Formula & Space group & System & Functional & Remark & Result & experiment \\
\hline
BaLaCo$_2$O$_6$ & P4/mmm & no spin & PBEsol & - & volume 11.1 Å3/atom & - \\
Bi$_2$Sb$_2$Se$_3$STe$_2$ & Pm & +2.25% shear strain between [100] and [010] & PET-OMAD-S+D3(BJ) (machine-learned potential) & - & E$_{strain}$ 1.109 meV atom⁻¹; shearing stress (τ) 0.604 GPa & - \\
ReMoO6 & P4/nmm & - & r2SCAN & - & volume 13.5 Å3/atom & - \\
Y$_3$Sc$_2$InN$_6$ & Cm & - & r2SCAN & - & average distance from the In site to its 5 nearest neighbors 2.352 Å & - \\
Bi2Al4O9 & Pbam & +2% biaxial strain in the (001) plane & PBE & doubtful & directionally averaged hole effective mass (harmonic mean) 2.398 m₀ & - \\
Li2VSe2 & P-4m2 & spins ferromagnetic & LDA & - & magnetization M 0.57 μB/atom & - \\
ordered Si$_{0.5}$Ge$_{0.5}$ & Cm & - & PBE & without LO-TO splitting & ω$_{max}$(Γ) 466 cm-1 & Si0.5Ge0.5 (diamond-type random alloy, Fd-3m): highest zone-centre phonon 490 cm⁻¹ (film, 300 K, Raman scattering) \\
wurtzite zinc oxide & - & -1.6% uniaxial strain along [1-100] & Tersoff (force field) & without LO-TO splitting & ω$_{max}$(Γ) 708 cm-1 & ZnO (P63mc): highest zone-centre phonon 552 cm⁻¹ (the silent B1 mode, at 10 K, by inelastic neutron scattering, on a single crystal) \\
CaMgFeH$_6$ & F$\bar{4}$3m & - & PBEsol & - & average electron effective mass 0.88 m₀ & - \\
CdPbSeTe & P3m1 & - & r2SCAN & doubtful & average electron effective mass 0.36 m₀ & - \\
Mn2Ir3Pt3B2 & P4mm & - & MACE-MPA-0 (machine-learned potential) & - & minimum optical phonon frequency ω$_{min}$ at the Γ point (imaginary modes negative) 41.08 cm-1 & - \\
ordered CdS$_{0.5}$Se$_{0.5}$ & Cm & Cm order with 44% unlike pairs & BLYP & doubtful: it includes the strain energy of another functional's geometry & formation enthalpy -0.65 eV/atom & - \\